NiCoLa2 (R3m, rhombohedral) by PBEsol => calculated band gap 0.00 eV
Sc3HfN4 (Pm-3m, cubic) by r²SCAN => calculated band gap 0.00 eV
Cu2NiCo (Pmm2, orthorhombic), +1.5% uniaxial strain along [001] by PBE => total magnetic moment per atom 0.50 μ_B/atom
Ga2InP3 (P63mc, hexagonal) by SevenNet-l3i5 (machine-learned potential) => Hill shear modulus 34.54 GPa, Hill-averaged Young's modulus 87.59 GPa, C11 108.2 GPa, C12 37.59 GPa, C13 35.54 GPa, C33 134.9 GPa
defect chalcopyrite cadmium thiogallate by r²SCAN => K0 43 GPa
Hg5MgSe3Te3 (P3m1, trigonal) by PBEsol (remark: without LO-TO splitting) => highest optical phonon frequency at Γ 241 cm^-1
LaSO (Cmce, orthorhombic), -1.5% uniaxial strain along [100] by PBEsol => V/N 18.7 Å³/atom; vs experimental value: unstrained LaSO (Cmce): volume = 19.43 Å³/atom (diffraction)
InCo2AsO6 (R3, rhombohedral) by PBE+U => V/N 10.9 Å³/atom